Cu1 Zr1 (Cm, no. 8) by DFT-PBEsol -> lattice constant a 6.401 Å, cell parameter along the b axis 8.159 Å, mass per unit volume 7.607 g/cm³, mean nearest-neighbor separation 2.618 Å, β (conventional cell) 105.9 degrees; vs experiment: Cu1 Zr1 (amorphous): density = 7.3 g/cm³
Bi1 Na1 O6 Zr2 (R3, no. 146), under biaxial strain of -1% in the (101̄0) plane by DFT-r2SCAN -> static dielectric constant 33.2
Al1 B3 N4 (P6̄m2, no. 187) by SevenNet-l3i5+D3(BJ) (machine-learned potential) (remark: doubtful: it relaxed to a cell whose proportions differ from the given one's by over 8%) -> average volume per atom 11.7 Å³ per atom
S1 Se1 Ta1 (P6̄m2, no. 187) by DFT (LDA) -> average volume per atom 19.7 Å³ per atom
Pb2Zr2Se3Te3 (Amm2) by DFT (LDA) (remark: doubtful: it includes the strain energy of another functional's geometry) -> heat of formation -0.64 eV per atom
O8 Si3 Zr1 (P3m1, no. 156), lattice parameters set to TiSi₃O₈ values by DFT-HSE06 -> calculated band gap Eg 6.13 eV
Si4 Ti1 V1 (Amm2, no. 38) by TPSS (remark: doubtful: it includes the strain energy of another functional's geometry) -> heat of formation -0.48 eV per atom
15R-zinc(II) sulfide (R3m, no. 160) by MACE-MPA-0 (machine-learned potential) -> average volume per atom 20.2 Å³ per atom; vs experiment: volume = 19.85 Å³/atom (15-layer polytype, diffraction)
cubic SRO by DFT-PBE -> average volume per atom 12.5 Å³ per atom; vs experiment: SrRuO3 (Pnma): volume = 12.08 Å³/atom (diffraction)
GdPt4In (F-43m) by DFT-PBEsol -> electronic DOS in a window of about ±0.2 eV centered on the Fermi energy 0.569 states/eV per atom, spin polarisation in the vicinity of the Fermi level -1.34 %, largest local spin magnetic moment μ_spin 6.917 Bohr magnetons
tellurium-I by DFT-PBEsol (remark: without LO-TO splitting) -> highest optical phonon frequency at Γ 125 cm^-1; vs experiment: highest zone-centre phonon = 141.1 cm⁻¹ (hexagonal (trigonal) tellurium, Raman)
Al1 La2 O6 Sc1 (P4/mmm, no. 123), at p = 3 GPa by DFT-PBEsol -> lattice constant a 3.907 Å, c-axis length 7.688 Å, mass per unit volume 6.308 g/cm³, mean nearest-neighbor separation 2.059 Å, average Sc-site bond length (6 nearest neighbors) 1.981 Å
scandium tantalate (Pmn2₁, no. 31) by DFT-PBEsol -> wavenumber of the lowest-lying optical phonon at the Brillouin zone centre (negative if imaginary) 21.03 cm^-1
Pt1 Rh1 (P4/mmm, no. 123) by optB88-vdW -> electronic DOS in a window of about ±0.2 eV centered on the Fermi energy 1.882 states/eV per atom
As1 Ga4 P2 Sb1 (P4̄2m, no. 111) by DFT (LDA) -> average volume per atom 22.2 Å³ per atom
Cd1 S2 Zn1 (P3m1, no. 156) by DFT-PBEsol -> elastic tensor component C13 46.75 GPa, elastic tensor component C33 127.1 GPa, elastic tensor component C44 19.83 GPa, Poisson's ratio (Voigt–Reuss–Hill average) 0.345, vL (polycrystal) 4.631 km s⁻¹, vt (polycrystal) 2.250 km s⁻¹